Q: What does GGA-PBEsol give for Co1 In3 Lu2 (space group P6_3/mmc)?
A: The volume is 20.6 Å³/atom.

Task: estimate the GGA-PBEsol result for Hf1 N3 Ti1 Zr1 (space group C2/c).
Answer: volume 10.9 Å³/atom

Task: estimate the vdW-DF-C09 result for Cu1 O3 Zn2 (space group P3m1).
Answer: volume 11.6 Å³/atom

Q: What does PET-OMAD-S (machine-learned potential) give for Al1 As2 Ga2 N1 (space group P3m1)?
A: The volume is 18.6 Å³/atom.

Q: What does PET-OMat-S (machine-learned potential) give for ordered Sn0.25Ge0.75 (space group I-42d)?
A: The volume is 26.9 Å³/atom.

Task: estimate the PBE+D3(BJ) result for Al6P5As (space group P-4m2) (at 4 GPa).
Answer: volume 20.0 Å³/atom

Task: estimate the CHGNet 0.3.0 (machine-learned potential) result for ordered Hf0.4Ti0.6N (space group R-3m) (under biaxial strain of +1% in the (0001) plane).
Answer: volume 10.5 Å³/atom

Task: estimate the WC result for ordered Ta0.5Nb0.5P (space group Imm2) (under biaxial strain of +3% in the (100) plane).
Answer: volume 16.2 Å³/atom

Task: estimate the GGA-PBE result for Al1 Ga1 N1 P1 (space group P3m1) (under biaxial strain of -1% in the (0001) plane).
Answer: volume 15.2 Å³/atom

Q: What does LDA give for BaPbPI (space group Pmm2) (at 1.5 GPa)?
A: The volume is 41.7 Å³/atom.

Q: What does LAK give for indium mononitride (InN)?
A: The volume is 16.2 Å³/atom.
Experiment gives it a volume of 15.39 Å³/atom (diffraction).

Q: What does EAM (force field) give for Co1 Fe2 Ni1 (space group Cm) (at 5 GPa)?
A: The volume is 11.0 Å³/atom.

Q: What does GGA-PBEsol give for Pt3Au (space group Pm-3m)?
A: The volume is 15.4 Å³/atom.

Task: estimate the LDA result for AgSnF6 (space group P-1) (remark: doubtful).
Answer: volume 13.0 Å³/atom
Measurements on it find a volume of 14.73 Å³/atom (diffraction).

Q: What does GGA-PBE give for N2 Sc1 Y1 (space group P4/mmm) (-4.5% axial strain in the [100] direction)?
A: The volume is 12.9 Å³/atom.

Q: What does PET-OMAD-S (machine-learned potential) give for As1 B5 P3 Sb1 (space group R3m)?
A: The volume is 13.1 Å³/atom.